Calculated properties

compound	space group	case	functional	remark	result	measured
B2 RhY	-	-	revPBE	doubtful	density of states within about 0.2 eV of the Fermi level 0.384 states/eV per atom; mean Fermi velocity 3.960 10⁵ m/s	-
zinc cadmium oxide Zn3CdO4	#221	-	PET-OMAD-S (machine-learned potential)	-	volume 10.7 Å³ per atom	-
B2NP	P-4m2	-1.5% biaxial strain in the (001) plane, other dimensions held	PET-MAD-S 1.6+D3(BJ) (machine-learned potential)	-	energy relative to the unstrained cell 6.714 meV/atom; mean in-plane stress, positive in tension -8.591 GPa	-
LiZnP	F-43m	-0.5% uniaxial strain along [001]	DFT (LDA)	-	energy relative to the unstrained cell 0.141 meV/atom; uniaxial stress, positive in tension -0.620 GPa	-
magnesium oxide MgO	#225	+1% biaxial strain in the (111) plane	DFT-PBE	-	calculated band gap 4.52 eV	unstrained MgO (rock-salt, Fm-3m): band gap = 8.0 eV (approximate value)
cadmium palladium fluoride CdPdF6	#148	-	DFT-PBE	-	volume 14.9 Å³ per atom	volume = 13.40 Å³/atom (diffraction)
A15 Mo3Ge	-	on the lattice of Mo3Si	DFT-PBEsol	-	mean distance to the nearest neighbour 2.503 Å; mean distance from the Ge site to its 12 nearest neighbours 2.719 Å	-
D022 NbAl3	I4/mmm	-	DFT-PBE	-	volume 16.0 Å³ per atom	-
hexagonal NbB2	-	-	DFT (LDA)	-	volume 8.9 Å³ per atom	-
GeSi3	#156	-	DFT-PBEsol	doubtful: the gap is so narrow that the bands may be inverted	hole mass (harmonic mean over directions) 0.203 m_e	-
indium gold palladium antimonide InAuPdSb	#156	-	DFT (LDA)	-	calculated band gap 0.00 eV	-
Zr-Ag compound Zr2Ag	#139	+1.5% biaxial strain in the (001) plane	DFT-PBEsol	without LO-TO splitting	top optical phonon 203 cm⁻¹	-